Calculated properties

r2SCAN predicts that a neutral Cd-site vacancy (V_Cd) (site 3 of 3) in Cd3Hg2S5 (R3m) (30-atom cell) has a mean outward shift of the defect site's first shell of neighbours of -0.111 Å and a largest shift of a host atom of 0.216 Å.

PBEsol gives the (100) surface of Ti2Mo2CN (Imm2) (4.2 Å film) a density of states within about 0.2 eV of the Fermi level of 0.932 states/eV per atom.

PBE gives Ni2CuSn (100) (Ama2) (6.4 Å film) a work function of 4.7 eV.

PBE gives BaSrPb2S4O16 (Pm) a density of 5.006 g/cm³, a mean distance to the nearest neighbour of 1.678 Å, a lattice constant a of 7.124 Å, a lattice constant b of 5.524 Å, a lattice constant c of 8.628 Å and a β of the conventional cell of 90.84 °.

When MnSeO4 (Cmcm) is measured, the ordered moment is 4.76 μB (α, NiSO4 type, for Mn, 5 K, neutron diffraction). PBE gives MnSeO4 (Cmcm) a largest spin moment on one atom of 4.064 μB.

PBE+D3(BJ) gives a two-dimensional structure of PbSiAs2 (R3m) (3 layers) (remark: doubtful) a work function of 3.6 eV.

PBEsol+D3 gives InGaAlAs3 (Imm2) a hole mass (harmonic mean over directions) of 0.090 m_e.

PBEsol predicts that the (010) surface of Rb4PdPtC4 (C2/m) (8.0 Å film) has a mean distance to the nearest neighbour of 2.077 Å, a distance between the film's outermost nuclei of 5.280 Å and a shortest distance between two atoms of 1.271 Å.

PBEsol gives the (11-20) surface of Li4Ag2PbBi (R3m) (11.8 Å film) a work function of 4.0 eV.

PBEsol gives bcc Fe (111) (Im-3m) (5.7 Å film) a density of states within about 0.2 eV of the Fermi level of 1.216 states/eV per atom, a spin polarisation near the Fermi level of -52.63 % and a largest spin moment on one atom of 2.896 μB.

rev-vdW-DF2 gives Fe2PCl (P4mm) a magnetic moment of 1.1 μB per atom.

HSEsol gives a (100)-oriented slab of OsSb2 (about 9 Å thick) a work function of 4.8 eV.

RPBE gives the (110) surface of BN (F-43m) (3.8 Å film) (remark: doubtful: it includes the strain energy of another functional's geometry) a surface energy of 2.7 J/m².

MACE-MPA-0+D3(BJ) (machine-learned potential) predicts that a two-dimensional structure of WMoTe2Se2 has an energy of mixing from WMoSe4 and WMoTe4 as such sheets of 11.22 meV/atom.

PBE predicts that TiVGe2Si2 (F222) has a density of states within about 0.2 eV of the Fermi level of 0.366 states/eV per atom.

r2SCAN predicts that a neutral As-site vacancy (V_As) (next to 2 Al and 2 In) in InAl2As2Sb (Imm2) (30-atom cell) has a computed widest gap near the Fermi level of 0.267 eV and a computed gap between filled and empty levels of 0.000 eV.

PBE gives a (001) film of CaO (about 14 Å thick, with Sr for the outermost Ca) an ionization energy of 2.7 eV.

LDA predicts that CoCu (11-20) (R-3m) (8.6 Å film) (remark: doubtful: it includes the strain energy of another functional's geometry) has a surface energy of 2.5 J/m².

PW91 gives FeCoNi (11-20) (P3m1) (3.8 Å film) a density of states within about 0.2 eV of the Fermi level of 1.312 states/eV per atom, a spin polarisation near the Fermi level of -75.05 % and a largest spin moment on one atom of 3.026 μB.

PBEsol gives Ga3As2Sb (11-20) (P3m1) (6.2 Å film) a mean distance to the nearest neighbour of 2.490 Å, a distance between the film's outermost nuclei of 4.918 Å and a shortest distance between two atoms of 2.442 Å.

Experimentally, WTe2 (Pmn21) has a work function of 4.9 eV ((001) face, laser ARPES). rev-vdW-DF2 predicts that a two-dimensional structure of Td-WTe2 (2 layers) has a work function of 4.7 eV.

MACE-MPA-0 (machine-learned potential) gives a substitutional Co impurity at the Si site (Co_Si) (site 3 of 7) in GeSi7 (P1) (1 in 28) a substitution energy of 1.1 eV.

r2SCAN gives neutral interstitial C (C_i) in ThZn4 (I4/mmm) (under -1.5% of biaxial strain in the (001) plane, 25-atom cell) a density of states within about 0.4 eV of the Fermi level of 0.438 states/eV per atom.

PET-OMAD-S (machine-learned potential) predicts that Sc3Ta3Ga2N2 (Amm2) has a formation energy of -1.0 eV per atom.